crystal  space group  system  observed  theory  remark  net magnetization [Bohr magnetons per atom]
tulameenite (FePt₂Cu)  -  -  -  DFT-PBE  not the ground state  0.99
MnFePd6  Fm-3m  on the lattice of MnFeNi6  -  AM05  -  0.98
NiFe  Pm3̄m  -  Fe0.5Ni0.5 (alloy, Fm-3m): saturation moment per atom = 1.65 μB (magnetisation)  DFT-PBEsol  -  1.75
bcc iron  Im3̄m  at a pressure of 4 GPa  Fe (Im-3m) at ambient pressure: saturation moment per atom = 2.22 μB (ground state)  RPBE  -  2.22
CoSbO₄  I4̄m2  (100) in-plane biaxial strain of -1.6%  -  DFT-PBEsol  doubtful  0.17
HfVN₂F₂  Pm  sheared by +2.25% between the [100] and [010] axes  -  DFT-PBEsol  -  0.17
Ti₂MnOs  Fm3̄m  at a pressure of 4.5 GPa  -  DFT-PBE  -  0.11
TaNiGa₂  I4/mmm  lattice fixed to that of TaNiAl₂  -  DFT-PBEsol  -  0.00
HfTiV2O8  C222  -0.5% biaxial strain in the (010) plane  -  DFT-PBEsol  -  0.16
EuSrO₂  P4/mmm  -  -  DFT-r2SCAN  -  1.75
Na₂NiCl₄  I4₁/amd  ferromagnetic order  -  DFT-HSE06  -  0.29
B2 NiMn  Pm3̄m  -  -  DFT-PBEsol  -  2.16
Cu2CrSnS4  I-42m  -  -  DFT-PBEsol  -  0.26
Sr2HfMnO6  I4/m  -  -  DFT (LDA)  -  0.30
MnBSbO5  P3121  -  -  PBE+U  -  0.21
CoAu₂AgSn₄  P2/m  [010] axis strained uniaxially by +1%  -  vdW-DF-C09  -  0.00